First-principles data

| Compound | Space group | System | Method | Remark | Result | measured |
|---|---|---|---|---|---|---|
| TiPt4S4Se6 | P3m1, #156 | neutral native titanium interstitial (Ti_i), 45-atom supercell, referenced to the pure elements | vdW-DF-cx | doubtful: it includes the strain energy of another functional's geometry | defect formation enthalpy ΔH_f -1.83 eV | - |
| HfPd4Al3 | R-3m, #166 | substitutional zirconium on the hafnium site (Zr_Hf), 1 of 4 replaced | HSE06 hybrid DFT | - | electronic DOS in a window of about ±0.4 eV centered on the Fermi energy 0.363 states/eV per atom | - |
| VHfNbC3 | P3m1 | (11-20) surface, 4.7 Å film | r2SCAN meta-GGA | - | specific surface energy 3.47 J/m2 | - |
| TaRh2Al | I4/mmm, #139 | - | SevenNet-l3i5 (machine-learned potential) | - | Hill-averaged shear modulus G_H 76.95 GPa; polycrystalline Young's modulus (Hill) 206.5 GPa; second-order elastic constant C11 286.8 GPa; second-order elastic constant C12 188.8 GPa; second-order elastic constant C13 167.8 GPa; second-order elastic constant C33 340.4 GPa | - |
| MnSi2 | I4/mmm, #139 | (001) facet, t_film = 3.7 Å | LDA (VWN) | - | electronic DOS in a window of about ±0.2 eV centered on the Fermi energy 1.060 states/eV per atom; spin polarization near the Fermi level -5.54 %; maximum local spin moment 2.145 μ_B | - |
| Ag3Sn | Cmcm, #63 | - | SG4 | doubtful: it includes the strain energy of another functional's geometry | formation energy -0.01 eV/atom | Ag3Sn (Pmmn): formation enthalpy = -16.8 kJ/mol (298 K) |
| Pd2Si | Fm-3m, #225 | substitutional gallium on the silicon site (Ga_Si), 1 of 8 replaced | DFT (PBEsol) | - | substitutional energy 0.27 eV | - |
| Ti5Ru6Al | Immm | - | DFT (PBEsol) | - | electronic DOS in a window of about ±0.4 eV centered on the Fermi energy 0.347 states/eV per atom | - |
| ζ′-Au5Sn | - | substitutional yttrium on the tin site (Y_Sn), 1 of 4 replaced | HSE06 hybrid DFT | - | electronic DOS in a window of about ±0.4 eV centered on the Fermi energy 0.252 states/eV per atom | - |
| Zr3GeO8 | I-42m, #121 | substitutional strontium on the zirconium site (Sr_Zr) (8-fold site), 1 of 6 replaced | r2SCAN meta-GGA | - | substitutional energy 7.46 eV | - |
| MgHgZn4Te6 | Cm, #8 | neutral native mercury interstitial (Hg_i), supercell of 36 atoms | DFT (PBEsol) | - | calculated largest spacing between adjacent energy levels near the Fermi level 0.716 eV; calculated E_gap (HOMO-LUMO) 0.716 eV | - |
| NbMoGe4 | C2/m, #12 | - | DFT (PBEsol) | - | electronic DOS in a window of about ±0.2 eV centered on the Fermi energy 0.312 states/eV per atom; Hill-averaged shear modulus G_H 130.6 GPa; polycrystalline Young's modulus (Hill) 310.7 GPa; ν (Hill average) 0.190; polycrystalline longitudinal sound velocity 6.289 km s⁻¹; transverse wave speed c_T in a polycrystalline solid 3.892 km s⁻¹ | - |
| NbTi5C6 | C2/m | - | PET-OMat-S (machine-learned potential) | without LO-TO splitting | maximum zone-center phonon frequency (no LO-TO splitting) 721 cm^-1 | - |
| La2H5 | I41/amd | (110) surface, 9.7 Å film | r2SCAN meta-GGA | doubtful: it includes the strain energy of another functional's geometry | specific surface energy 0.87 J/m2 | - |
| MgY2Ag | Fm-3m, #225 | substitutional gold on the silver site (Au_Ag), 1 of 8 replaced | r²SCAN+D3(BJ)+SOC | - | electronic DOS in a window of about ±0.4 eV centered on the Fermi energy 0.858 states/eV per atom | - |
| HfTiN2 | P6_3/mmc, #194 | (11-20) facet, t_film = 7.7 Å | HSE06 hybrid DFT | doubtful: it includes the strain energy of another functional's geometry | specific surface energy 2.74 J/m2 | - |
| Ba4SbSe2Br | I4/mmm, #139 | neutral native antimony interstitial (Sb_i), 32-atom supercell, referenced to the pure elements | r2SCAN meta-GGA | doubtful: it includes the strain energy of another functional's geometry | defect formation enthalpy ΔH_f 2.86 eV | - |
| RhPt2Cu8 | C2/m, #12 | (100) facet, t_film = 12.7 Å | HSE06 hybrid DFT | - | work function 5.04 eV | - |
| Ca2AgZn3Sn4 | C222 | Bi substituting for Sn (site 3 of 3), 1 in 12 | DFT (PBEsol) | - | substitutional energy 0.32 eV | - |
| Zn2In2S5 | - | neutral missing zinc atom (V_Zn) (site 2 of 2) in a sheet, supercell of 36 atoms | DFT (PBEsol) | doubtful | work function 6.76 eV | - |
| CaZnSn | Pnma, #62 | (001) facet, t_film = 11.9 Å | AM05 | - | electronic DOS in a window of about ±0.2 eV centered on the Fermi energy 0.233 states/eV per atom | - |
| Ca5Cu2Cd | Fmmm, #69 | - | DFT (PBEsol) | - | length of lattice vector a 11.02 angstrom; unit cell dimension b 11.04 angstrom; unit-cell parameter c 14.50 angstrom | - |
| HfTiNbTe6 | Cm, #8 | - | r²SCAN+D3(BJ) | - | average distance from Hf to its 6 nearest neighbors 2.852 angstrom; average distance from Ti to its 6 nearest neighbors 2.778 angstrom | - |
| Ni2BiS | Pmma, #51 | - | DFT-LDA | doubtful: it includes the strain energy of another functional's geometry | formation energy -0.29 eV/atom | - |
| Ga6AlBP4Sb4 | Cm, #8 | - | r2SCAN meta-GGA | - | excess enthalpy over a mechanical mixture of R3m Ga3AlP2Sb2 and R3m Ga3BP2Sb2 3.466 meV per atom | - |
| PtSbAs | P2_1/c, #14 | (010) facet, t_film = 9.4 Å | HSE06 hybrid DFT | - | work function 4.98 eV | - |
| FeCo4Ni7 | P-1, #2 | - | DFT (PBEsol) | - | atomic volume 10.5 Å^3/atom | - |
| Ce2O2S | P-3m1 | (11-20) surface, 5.9 Å film | HSE06 hybrid DFT | doubtful: it includes the strain energy of another functional's geometry | specific surface energy 0.93 J/m2 | - |
| BiSb3Te6 | P2_1/m, #11 | - | rMS-RPBEl | - | calculated band gap 0.26 eV | BiSb3Te6 (alloy, R-3m): band gap = 0.17 eV (FTIR absorption edge) |
| Sr9Sn3O2 | P-3m1, #164 | substitutional germanium on the tin site (Ge_Sn) (site 2 of 2), 1 of 6 replaced | DFT (PBEsol) | - | substitutional energy 0.69 eV | - |
| Sc4PtCu2Al | R-3m, #166 | (11-20) facet, t_film = 6.9 Å | r2SCAN meta-GGA | - | specific surface energy 1.43 J/m2 | - |
| IrCoCu2Al6 | P3m1, #156 | neutral antisite copper on the cobalt sublattice (Cu_Co), 40-atom supercell, referenced to the pure elements | MACE-MPA-0 (machine-learned potential) | - | defect formation enthalpy ΔH_f 0.84 eV | - |